At the EAM (force field) level, rhombohedral Ni₃Pb₂ (R-3m, No. 166) (remark: without LO-TO splitting) shows a top zone-centre optical mode of 229 cm⁻¹.
Experimentally, MgTiO3 (R-3) has a highest zone-centre phonon of 714 cm⁻¹ (powder, 293 K, Raman spectroscopy). At the PBE level, MgTiO3 (R3m) (remark: without LO-TO splitting) shows a top zone-centre optical mode of 708 cm⁻¹.
At the MACE-MPA-0 (machine-learned potential) level, hexagonal NiMoP₂ (P6₃/mmc, No. 194) (+1.2% uniaxial strain along [0001]) (remark: without LO-TO splitting) shows a top zone-centre optical mode of 291 cm⁻¹.
In experiments on unstrained CdGeAs2 (I-42d), the highest zone-centre phonon is 273.7 cm⁻¹ (room-temperature micro-Raman). According to PBEsol, CdGeAs2 (I-42d) (on the lattice of CdSiAs2) (remark: without LO-TO splitting) has a top zone-centre optical mode of 280 cm⁻¹.
According to MACE-MPA-0 (machine-learned potential), Ga3NPAs (P3m1) (remark: without LO-TO splitting) has a top zone-centre optical mode of 504 cm⁻¹.
At the PBEsol level, a sheet of BN (boron nitride) (+2.4% biaxial strain in its plane) (remark: without LO-TO splitting) shows a top zone-centre optical mode of 1236 cm⁻¹.
At the r²SCAN+rVV10 level, HfPtS2Se2 (Pm) (+1.5% shear strain between [010] and [100]) (remark: without LO-TO splitting) shows a top zone-centre optical mode of 332 cm⁻¹.
Experimentally, SiO2 (P42/mnm) has a highest zone-centre phonon of 966.2 cm⁻¹ (Raman). At the PBE level, hexagonal SiO₂ (silica) (P6₃22, No. 182) (remark: without LO-TO splitting) shows a top zone-centre optical mode of 1227 cm⁻¹.
When unstrained SnS2 (P-3m1) is measured, the highest zone-centre phonon is 339 cm⁻¹ (single crystal, room-temperature far-infrared reflectivity). At the PBE+D3(BJ) level, 2H-tin disulfide (-3.6% biaxial strain in the (0001) plane, other dimensions held) (remark: without LO-TO splitting) shows a top zone-centre optical mode of 361 cm⁻¹.
According to EAM (force field), tetragonal Zr₂PtAg (P4/mmm, No. 123) (on the lattice of Zr2PtCu) (remark: without LO-TO splitting) has a top zone-centre optical mode of 210 cm⁻¹.
At the PET-OMAD-S (machine-learned potential) level, cubic LaAlO3 (Pm-3m) (+1% uniaxial strain along [110]) (remark: without LO-TO splitting) shows a top zone-centre optical mode of 660 cm⁻¹.
According to PET-OMAD-S (machine-learned potential), WNb3 (R-3m) (remark: without LO-TO splitting) has a top zone-centre optical mode of 214 cm⁻¹.